Simulation summary

* ZrGe$_{2}$N$_{4}$ (space group R3m): DFT (PBE) mean electron mass 0.16 electron masses
* RuB$_{2}$ (ruthenium boride) (space group Pmmn), +0.8% biaxial strain in the (001) plane: r2SCAN+rVV10 volume 9 Å³ per atom [experimental value: unstrained RuB2 (Pmmn): volume 8.97 Å³/atom (diffraction)]
* intermetallic CoPt (space group Pm$\bar{3}$m): DFT (r2SCAN) (remark: doubtful: it includes the strain energy of another functional's geometry) energy of formation 0.0 eV per atom [experimental value: CoPt (P4/mmm): formation enthalpy -25 kJ/mol (thermochemical compilation)]
* YAl3In2N6 (space group P3m1): DFT (PBE) energy of formation -0.6 eV per atom
* YNi$_{2}$B$_{2}$C (space group I4/mmm): DFT (PBE) energy of formation -0.5 eV per atom
* ScYAl$_{2}$O$_{6}$ (scandium yttrium aluminum oxide) (space group P$\bar{3}$m1): DFT (PBEsol) mean electron mass 0.41 electron masses
* CdVBiO$_{6}$ (cadmium vanadium bismuth oxide) (space group P$\bar{1}$): PET-MAD-S 1.6 (machine-learned potential) shear modulus (Hill average) 39.43 GPa, Young's modulus (Hill average) 102.8 GPa, Poisson's ratio (Hill average) 0.303, longitudinal speed of sound in a polycrystal 4.629 km/s, transverse speed of sound in a polycrystal 2.459 km/s, elastic Debye temperature 345.7 K
* SiGeO4 (space group I41md), -2% uniaxial strain along [001]: DFT (r2SCAN) theoretical smallest direct gap 4.262 eV